ZrSiC<sub>2</sub> (P3m1) | PET-MAD-S 1.6 (machine-learned potential) | atomic volume: 13.4 Å^3/atom
FePtNi<sub>6</sub> (Cmcm), +0.75% (010) biaxial strain | PET-OMat-S (machine-learned potential) | atomic volume: 11.7 Å^3/atom
B<sub>2</sub>AsSb (R3m) | PET-MAD-S 1.6 (machine-learned potential) | atomic volume: 15.9 Å^3/atom
Pb<sub>3</sub>Si<sub>3</sub>N<sub>8</sub> (P-6) | MACE-MPA-0+D3(BJ) (machine-learned potential) | atomic volume: 13.8 Å^3/atom
W<sub>8</sub>SiCN<sub>6</sub> (Fmm2), uniaxial [100] strain of -3% | PET-MAD-S 1.6 (machine-learned potential) | atomic volume: 10.8 Å^3/atom
TaNbN<sub>2</sub> (P-6) | DFT (PBE) | atomic volume: 11.5 Å^3/atom
RuCoPdSi6 (Imm2) | DFT (PBEsol) | atomic volume: 14.2 Å^3/atom
GeSnO<sub>2</sub> (Imma) | PET-OMat-S (machine-learned potential) | atomic volume: 16.9 Å^3/atom
LaNi<sub>4</sub>Cu (P-6m2) | DFT (PBEsol) | atomic volume: 14.0 Å^3/atom
SnGeO4 (I-4m2), -1.2% uniaxial strain along [001] | PBE+D3(BJ) | atomic volume: 12.6 Å^3/atom
In<sub>2</sub>GaAs<sub>3</sub> (P3m1) | DFT-LDA | atomic volume: 25.7 Å^3/atom
Mg<sub>4</sub>SSe<sub>3</sub> (Pm) | DFT (PBEsol) | atomic volume: 25.2 Å^3/atom
ZnAl<sub>2</sub> (P-3m1), -2% (0001) biaxial strain | PET-OMAD-S (machine-learned potential) | atomic volume: 15.3 Å^3/atom
TiW (Cmmm) | DFT (PBEsol) | atomic volume: 15.6 Å^3/atom
Sc<sub>9</sub>V<sub>4</sub>Fe (P6<sub>3</sub>/mmc) | DFT (PBE) | atomic volume: 20.2 Å^3/atom
NbRuO<sub>4</sub> (Cmmm), -0.5% (010) biaxial strain | PET-MAD-S 1.6 (machine-learned potential) | atomic volume: 11.0 Å^3/atom
Mo3ReS8 (P-6m2) | GFN1-xTB (tight binding) (remark: doubtful: it relaxed to a cell whose proportions differ from the given one's by over 8%) | atomic volume: 17.7 Å^3/atom
Ba3Sn2TiO9 (P4/mmm) | rigid-ion Morse (force field) | atomic volume: 13.6 Å^3/atom
Cd<sub>3</sub>ZnSe<sub>4</sub> (Cm) | Stillinger-Weber (force field) | atomic volume: 26.4 Å^3/atom
2H-tungsten disulphide (P6<sub>3</sub>/mmc) | DFT-LDA | atomic volume: 17.1 Å^3/atom [measured: volume 17.68 Å³/atom (diffraction)]
Nb<sub>3</sub>W<sub>3</sub>C<sub>2</sub>N<sub>4</sub> (Cm), +2.25% (001) biaxial strain | SevenNet-0 (machine-learned potential) | atomic volume: 10.9 Å^3/atom
B<sub>6</sub>NP<sub>3</sub>Sb<sub>2</sub> (P3m1) | r2SCAN meta-GGA | atomic volume: 12.9 Å^3/atom
GaAlP<sub>2</sub> (P-4m2), uniaxial [100] strain of -1.5% | GFN1-xTB (tight binding) | atomic volume: 21.8 Å^3/atom
wurtzite indium(III) arsenide | PET-MAD-S 1.6 (machine-learned potential) | atomic volume: 28.4 Å^3/atom [measured: InAs (F-43m): volume 27.79 Å³/atom (diffraction)]
V2GeO (Cmmm) | DFT (PBEsol) | atomic volume: 12.2 Å^3/atom
Zn2Cd4SeTe5 (Pmm2), +0.8% biaxial strain in the (010) plane | SevenNet-0+D3(BJ) (machine-learned potential) | atomic volume: 31.6 Å^3/atom
rock-salt HfC (Fm-3m) | DFT (PBE) | atomic volume: 12.5 Å^3/atom
BaFCl (P4/nmm) | DFT-LDA | atomic volume: 21.9 Å^3/atom [measured: volume 23.56 Å³/atom (diffraction)]
Pb<sub>2</sub>ZrHfO<sub>6</sub> (Pmm2), uniaxial [001] strain of +0.8% | DFT (PBE) | atomic volume: 14.8 Å^3/atom
ScNbSn<sub>2</sub>F<sub>6</sub> (Amm2) | rVV10 | atomic volume: 16.5 Å^3/atom
CaTi2SnO6 (Fm-3m) | DFT (PBEsol) | atomic volume: 11.6 Å^3/atom
Ru (ruthenium metal) (Im-3m) | rev-vdW-DF2 | atomic volume: 13.9 Å^3/atom [measured: Ru (P63/mmc): volume 13.57 Å³/atom (diffraction)]